When HfMoO5 (No. 31) (uniaxial strain ∥ [010]: +2.4%) is calculated with SevenNet-l3i5+D3(BJ) (machine-learned potential), the V/N is 15 Å3/atom.

When CaGeO3 (No. 62) (lattice parameters set to CaHfO3 values) is calculated with LDA, the calculated band gap Eg is 1.2 eV.

We ran PBE on MnCdTe2 (No. 160) (remark: not the ground state) and found that its net spin moment is 1.2 μB per atom.

We ran r2SCAN on ordered CdSe0.2Te0.8 (No. 139) and found that its formation energy is -0.4 eV atom⁻¹.

We ran PBE on TiPtZn2 (Fm-3m) and found that its formation energy is -0.5 eV atom⁻¹.

We ran PBE+D3(BJ) on ordered Hf0.5Zr0.5S2 (No. 12) ((100)-plane biaxial strain: +0.5%) and found that its hole eff. mass (directional harmonic avg.) is 0.652 m₀, its E_strained − E_unstrained is 0.497 meV atom⁻¹ and its direction-averaged in-plane stress σip (positive for tension) is 0.813 GPa.

We ran PBE on ordered Sn0.125Ge0.625Si0.25 (No. 160) ((0001)-plane biaxial strain: -0.75%) and found that its density of states N(E) averaged over approximately EF ± 0.2 eV is 0.060 states/eV per atom, its E_strained − E_unstrained is 1.311 meV atom⁻¹ and its direction-averaged in-plane stress σip (positive for tension) is -1.053 GPa.

We ran PBEsol on CuCd (No. 227) and found that its density of states N(E) averaged over approximately EF ± 0.2 eV is 0.260 states/eV per atom and its mean Fermi speed is 13.60 10⁵ m/s.

We ran HSE06@PBE on MgSiO3 (No. 12) and found that its calculated direct gap Eg,dir is 6.810 eV. In the lab, MgSiO3 (enstatite, Pbca) shows a band gap of 8.8 eV (300 K, normal-incidence specular reflectance).

When MnHg2Ga2 (No. 69) ((001) in-plane biaxial strain of -3.6%, no out-of-plane cell relaxation) is calculated with PBE (remark: not the ground state), the density of states N(E) averaged over approximately EF ± 0.2 eV is 0.481 states/eV per atom, the spin polarization around the Fermi energy is -85.19 % and the highest spin moment of any atom is 1.336 Bohr magnetons.

When NaLuAg8Sb4 (C2/m) is calculated with PBE, the density of states N(E) averaged over approximately EF ± 0.4 eV is 0.193 states/eV per atom.

We ran PBEsol on WN (No. 186) ((0001)-plane biaxial strain: -1.2%) and found that its lowest optical-branch frequency at the BZ center (negative for an imaginary mode) is 78.02 cm⁻¹.

When HfTlAlBi2 (No. 115) is calculated with r²SCAN+rVV10 (remark: doubtful: it includes the strain energy of another functional's geometry), the formation energy is 0.1 eV atom⁻¹.

When Si-III is calculated with PET-OMAD-S (machine-learned potential), the V/N is 18 Å3/atom. In the lab, it shows a volume of 18.26 Å³/atom (diffraction).

We ran GLLB-SC on kalsilite (KAlSiO4) (P63) (-1% biaxial strain in the (0001) plane) and found that its calculated direct gap Eg,dir is 8.800 eV.

We ran rev-vdW-DF2 on ordered GeS0.125Se0.875 (No. 8) (uniaxial strain ∥ [010]: -0.75%) and found that its lattice parameter a is 8.867 Å, its b-axis lattice constant is 7.667 Å, its c-axis length is 10.96 Å, its ρ_calc is 5.199 g/cm3, its ⟨dNN⟩ is 2.558 Å and its shortest Se nearest-neighbour distance is 2.580 Å.

When MnFe2Pt3Ni6 (Pmm2) (+1.5% shear strain between [001] and [100]) is calculated with PBEsol, the ⟨dNN⟩ is 2.541 Å, the shortest Mn nearest-neighbour distance is 2.562 Å and the maximum first-shell Mn–neighbour separation r_max is 2.628 Å.

When HfSi2C3 (No. 156) is calculated with PBEsol, the formation energy is -0.1 eV atom⁻¹.

When KF (No. 225) ((001) in-plane biaxial strain of +2.4%, no out-of-plane cell relaxation) is calculated with MACE-MPA-0 (machine-learned potential), the E_strained − E_unstrained is 5.036 meV atom⁻¹ and the direction-averaged in-plane stress σip (positive for tension) is 1.575 GPa.

We ran r2SCAN on CuAu-type LiBi (at 2 GPa) (remark: doubtful) and found that its density of states N(E) averaged over approximately EF ± 0.2 eV is 0.296 states/eV per atom.

When TiMo6Al (Pm-3) is calculated with PBE, the lattice parameter a is 5.004 Å, the ρ_calc is 8.621 g/cm3, the ⟨dNN⟩ is 2.575 Å, the shortest Al nearest-neighbour distance is 2.798 Å and the maximum first-shell Al–neighbour separation r_max is 2.798 Å.

We ran PBEsol on ordered Hg0.5Zn0.5Se0.5Te0.5 (No. 160) (remark: doubtful) and found that its c-axis length is 21.05 Å.

When LiBiO3 (No. 148) is calculated with PBE0@PBE, the calculated band gap Eg is 3.3 eV. As measured, LiBiO3 (Pccn) has an optical gap of 1.63 eV (diffuse reflectance).

We ran B3LYP on Pb2FeNbO6 (No. 25) (alternating spin-up and spin-down (100) planes) and found that its net spin moment is 0.0 μB per atom.

When Re2Zn (No. 139) (lattice parameters set to Re2Al values) is calculated with PET-OMAD-S (machine-learned potential) (remark: without LO-TO splitting), the highest Γ-point phonon frequency is 226 cm⁻¹.

We ran r2SCAN on PbNbO3 (No. 221) and found that its formation energy is -2.2 eV atom⁻¹.

We ran optB88-vdW on SmSI-type HfNCl ((0001)-plane biaxial strain: +0.5%) and found that its E_strained − E_unstrained is 0.668 meV atom⁻¹ and its direction-averaged in-plane stress σip (positive for tension) is 1.250 GPa.

We ran MACE-MPA-0 (machine-learned potential) on Fe3Co2Ni (No. 123) ((100)-plane biaxial strain: +0.5%) and found that its E_strained − E_unstrained is 0.326 meV atom⁻¹ and its direction-averaged in-plane stress σip (positive for tension) is 0.908 GPa.

When Ga2Al2N3As (No. 8) ((010)-plane biaxial strain: +3%) is calculated with PBEsol, the density of states N(E) averaged over approximately EF ± 0.2 eV is 0.090 states/eV per atom.

When Al3Ta3N8 (No. 6) is calculated with PBEsol, the shortest N nearest-neighbour distance is 1.845 Å and the maximum first-shell N–neighbour separation r_max is 2.176 Å.

When Ba2Rh2N3F3 (No. 42) is calculated with PBE, the formation energy is -1.2 eV atom⁻¹.

When SnSi3CGe3 (No. 25) ((001)-plane biaxial strain: -2.4%) is calculated with GFN1-xTB (tight binding), the V/N is 20 Å3/atom.